## Nb2SrBa3O9 in P-3m1, trigonal, (10-10) biaxial strain, ε = -3%
HSE results
remark: without LO-TO splitting
highest phonon wavenumber at q = 0 (without LO–TO splitting): 870 cm^-1

## Li7O2I3 in I4/mmm, tetragonal
r²SCAN+D4 results
remark: without LO-TO splitting
highest phonon wavenumber at q = 0 (without LO–TO splitting): 604 cm^-1

## W3Ru in Immm, on the lattice of V3Ru
r²SCAN results
remark: without LO-TO splitting
highest phonon wavenumber at q = 0 (without LO–TO splitting): 295 cm^-1

## GeBi2SeTe3 in R3m, rhombohedral, (11-20) biaxial strain, ε = +3.6%
GFN1-xTB (tight binding) results
remark: without LO-TO splitting
highest phonon wavenumber at q = 0 (without LO–TO splitting): 230 cm^-1

## PdPtSc2 in P4/mmm, tetragonal
GGA-PBEsol results
remark: without LO-TO splitting
highest phonon wavenumber at q = 0 (without LO–TO splitting): 303 cm^-1

## Sc2SbSe in P-6m2, hexagonal
PET-MAD-S 1.6 (machine-learned potential) results
remark: without LO-TO splitting
highest phonon wavenumber at q = 0 (without LO–TO splitting): 271 cm^-1

## Sn4Ni in I4/mmm, tetragonal, (001) biaxial strain, ε = -2.4%
MACE-MPA-0 (machine-learned potential) results
remark: without LO-TO splitting
highest phonon wavenumber at q = 0 (without LO–TO splitting): 181 cm^-1

## Ni2Co in I4/mmm, tetragonal, (001) biaxial strain, ε = -1%
GGA-PBEsol results
remark: without LO-TO splitting
highest phonon wavenumber at q = 0 (without LO–TO splitting): 292 cm^-1

## CuIrHf in Cmcm, orthorhombic, (010) biaxial strain, ε = -2.25%
PET-MAD-S 1.6 (machine-learned potential) results
remark: without LO-TO splitting
highest phonon wavenumber at q = 0 (without LO–TO splitting): 256 cm^-1

## Zn2NiRh in P4/mmm, tetragonal
MACE-MPA-0 (machine-learned potential) results
remark: without LO-TO splitting
highest phonon wavenumber at q = 0 (without LO–TO splitting): 242 cm^-1

## ZrW2Mo5 in I4/mmm, on the lattice of TaW2Mo5
HSE results
remark: without LO-TO splitting
highest phonon wavenumber at q = 0 (without LO–TO splitting): 283 cm^-1

## Ca2AuBi in Fm-3m
r²SCAN results
remark: without LO-TO splitting
highest phonon wavenumber at q = 0 (without LO–TO splitting): 172 cm^-1

## PtTa in P4/nmm, tetragonal, (100) biaxial strain, ε = +1.5%
PET-OMat-S (machine-learned potential) results
remark: without LO-TO splitting
highest phonon wavenumber at q = 0 (without LO–TO splitting): 184 cm^-1

## GeSi3 in Pmmn, orthorhombic
AM05 results
remark: without LO-TO splitting
highest phonon wavenumber at q = 0 (without LO–TO splitting): 498 cm^-1
measured: Si0.75Ge0.25 (diamond-type random alloy, Fd-3m): highest zone-centre phonon 502 cm⁻¹ (film, 300 K, Raman scattering)

## AgLuMg2 in F-43m, cubic
GGA-PBEsol results
remark: without LO-TO splitting
highest phonon wavenumber at q = 0 (without LO–TO splitting): 255 cm^-1

## Au3V in P4/mmm, tetragonal
HSE results
remark: not the ground state; doubtful; without LO-TO splitting
highest phonon wavenumber at q = 0 (without LO–TO splitting): 245 cm^-1